| Compound | Space group | System | Method | Result | measured |
|---|---|---|---|---|---|
| Al2MgSe4 | I-42m | - | DFT-LDA | E_f -1.0 eV per atom | - |
| Ge3SSeTe | Cm | - | DFT (PBEsol) | a-axis length 7.079 Å; lattice constant b 3.962 Å; cell length c 9.626 Å; density 5.617 g/cm³; average nearest-neighbor distance ⟨dNN⟩ 2.615 Å; lattice parameter β (conventional cell) 91.09 ° | - |
| SnSe2 | Fd-3m | - | MACE-MPA-0 (machine-learned potential) | average volume per atom 28 Å3/atom | SnSe2 (P-3m1): volume = 25.64 Å³/atom (diffraction) |
| In2AlSe2S2 | C2/m | - | r2SCAN+D3(BJ) | calculated energy band gap 0.0 eV | - |
| LaNiCuSi | P-6m2 | on the lattice of SrNiCuSi | SCAN+rVV10 | mean density of states in a window of roughly ±0.2 eV centred on EF 0.715 states/eV per atom | - |
| P | R-3m | - | rVV10 | average volume per atom 26 Å3/atom | P (Cmce): volume = 19.03 Å³/atom (293 K, diffraction) |
| CaNaAt3 | P63/mmc | at p = 3 GPa | DFT (PBEsol) | calculated minimum direct band gap 1.341 eV | - |
| Sn5Se3Te2 | C2/m | - | HSE06 hybrid DFT | calculated energy band gap 0.0 eV | - |